r2SCAN run on Sc₅Co [C2/m, no. 12] finished: calculated band gap = 0.00 eV
HSE06 run on Bi₁₅Sc₁₆WO₄₈ [R3, no. 146] finished: calculated band gap = 1.94 eV
the study of a defect (r²SCAN, against HSE06's band edges, with one trapped carrier's self-interaction removed) run on Bi₁₄WO₂₄ [P1, no. 1], Si dopant on a Bi site finished: defect's formation energy in mid-gap, under the growth that favours it = 1.39 eV
r2SCAN run on HfP₂ [Pnma, no. 62] finished: density = 8.11 g/cm³, energy above competing phases = 6 meV/atom, cohesive energy = 5.39 eV/atom, states at Fermi level = 0.11 per eV per atom [lab value: density = 8.165 g/cm³ (X-ray)]
r2SCAN run on La₂Rh₃Cu [R-3m, no. 166], (02-21) surface finished: work function = 2.88 eV
r2SCAN run on YRh₃₆Sn₂₃ [R3, no. 146] finished: density = 10.08 g/cm³, cohesive energy = 4.94 eV/atom, states at Fermi level = 0.308 per eV per atom
the Bethe-Salpeter equation (on r²SCAN's bands) run on KSrVO₄ [Pnma, no. 62], gap: G0W0 finished: binding energy of the lowest singlet exciton by the Bethe-Salpeter equation = 2.390 eV, separation of the lowest singlet from the first that isn't dark = 281 meV, height of the lowest singlet exciton above the lowest triplet = 372.2 meV
r2SCAN run on Y2Hf2N3 [R-3m], no spin finished: volume = 14.9 Å³/atom
r²SCAN+rVV10 run on KPrSe2 [R-3m] finished: binding energy of a hydrogen-like donor = 80.3 meV, orbital radius of a hydrogen-like donor = 7.8 Å, static permittivity that screens a point charge = 12.0
r2SCAN run on Bi₃ScTa₁₂O₃₆ [Cm, no. 8], (010) surface (remark: perhaps lowered by a distortion) finished: surface energy = 0.90 J/m2
r2SCAN run on Zr₃BN [Cmcm, no. 63] finished: volume = 15.0 Å³/atom
r2SCAN run on HfW2O8 [C2/c], (001) surface finished: surface energy = 0.69 J/m2
HSE06+D3 run on Ag₂InGaTe₄ [I-4, no. 82] finished: calculated least direct gap = 1.27 eV, calculated band gap with spin-orbit coupling = 1.03 eV, density = 6.15 g/cm³, energy above competing phases = 2 meV/atom [lab value: AgGa0.5In0.5Te2 (alloy, I-42d): band gap = 1.12 eV (film, 295 K, optical absorption edge), band gap = 1.16 eV (film, 295 K, optical absorption edge)]
r²SCAN+rVV10 run on HfGeTe₃ [Pnma, no. 62], (102) surface finished: surface energy = 0.21 J/m2
the study of a defect (r²SCAN+rVV10, against HSE06's band edges) run on Ag₂SiSe₃ [Cmc2₁, no. 36], Sb dopant on a Se site finished: defect's formation energy in mid-gap, under the growth that favours it = 0.87 eV
r²SCAN+rVV10 run on rock-salt GaTe [Fm-3m, no. 225], (100) surface finished: work function = 4.69 eV
HSE06 run on Ag₄ZnSi₂S₇ [Cc, no. 9] finished: volume = 21.4 Å³/atom
HSEsol run on Ba(SCN)₂ [C2/c, no. 15] finished: magnetic moment = 0.00 μB/atom
r2SCAN run on CuZn2AlS4 [I-42m] finished: shear modulus = 37 GPa, Young's modulus = 96 GPa
r2SCAN run on PrMg₆Si₂ [P4/mmm, no. 123] finished: volume = 21.7 Å³/atom
r²SCAN+rVV10 run on Sb₂Te₂S [Pnma, no. 62], (201) surface finished: surface energy = 0.27 J/m2
BEEF-vdW, on RPBE's structures run on Cu3Sn [Cmcm], (010) surface finished: adsorption energy of COOH by BEEF-vdW = 0.09 eV, adsorption energy of COOH less that of HCOO by BEEF-vdW = 1.12 eV, adsorption energy of HCOO by BEEF-vdW = -1.03 eV
r²SCANh run on Bi₆TeO₁₂ [R-3, no. 148] finished: calculated band gap = 3.75 eV
G0W0@HSE06 run on Ag₂SnTe₂Se [Cmc2₁, no. 36], start: HSE06 finished: least direct gap by G0W0 from HSE06 = 0.66 eV, excess of the least direct gap over the band gap by G0W0 from HSE06 = 0.00 eV
B3LYP run on Mg₇Zn₁₆BiAs₁₆ [C2/m, no. 12] finished: calculated band gap = 0.00 eV
r²SCAN+rVV10, against HSE06's band edges run on AgGaTeS [Cc, no. 9], As dopant on a S site finished: defect's donor level, below the conduction-band bottom = 1.53 eV, defect's acceptor level, above the valence-band top = 0.60 eV, defect's deepest level, from the nearer band edge = 0.60 eV, peak of the defect's emission = 0.89 eV, defect's classical barrier to capture = 1.49 eV
HSE06 run on NaNbO₂ [P6₃/mmc, no. 194] finished: calculated least direct gap = 2.45 eV, calculated band gap with spin-orbit coupling = 2.26 eV, density = 5.68 g/cm³, energy above competing phases = -83 meV/atom
r2SCAN run on Y₂CTe [P6₃/mmc, no. 194] finished: shear modulus = 62 GPa, Young's modulus = 151 GPa
band alignment (HSE06, as a correction to r²SCAN+rVV10) run on TbCoO3 [Pnma], (100) surface (remark: about 0.3 eV less on a face of like energy; 4f levels left out) finished: limiting barrier from InP by HSE06 = -0.01 eV, barrier for electrons from InP by HSE06 at the most stable face = -0.01 eV
r²SCANh run on Ti15TcS32 [Cm] finished: volume = 19.7 Å³/atom
r2SCAN run on Be₈Al₈RuSi₇N₂₄ [P1, no. 1] finished: shear modulus = 149 GPa, Young's modulus = 364 GPa
r²SCAN+rVV10 run on Ag₄CdGe₂S₇ [Cc, no. 9], (001) surface finished: surface energy = 0.49 J/m2